monoclinic Ca<sub>2</sub>BN in C2/m
functional: r2SCAN+rVV10
magnetization M: 0.00 μB per atom

SrPtGe in P213
functional: r2SCAN
crystal density: 8.11 g/cm^3
E<sub>coh</sub> per atom: 4.78 eV per atom
electronic DOS g(E<sub>F</sub>): 0.18 per eV per atom

CaCdClF3 in R3m
functional: r2SCAN
magnetization M: 0.00 μB per atom

orthorhombic KMnRhS<sub>3</sub> in Cmcm
functional: r2SCAN, by a search for non-collinear orders
net magnetic moment (non-collinear calculation): 0.00 μB per formula unit

trigonal Cu<sub>2</sub>MgS<sub>2</sub> in P-3m1
functional: HSE06
computed energy gap: 2.17 eV

T-phase BiFeO<sub>3</sub>
functional: r2SCAN
formation energy per atom: -1.47 eV per atom

Fe2O3 in I212121
functional: r2SCAN+U
energy of the FM state above the lowest magnetic order (collinear or noncollinear): 275 meV per magnetic atom

cubic CsGeI3 in Pm-3m
functional: r2SCAN+rVV10
average volume per atom: 40.6 Å³/atom
lab value: CsGeI3 (R3m): volume = 42.79 Å³/atom (293 K, diffraction)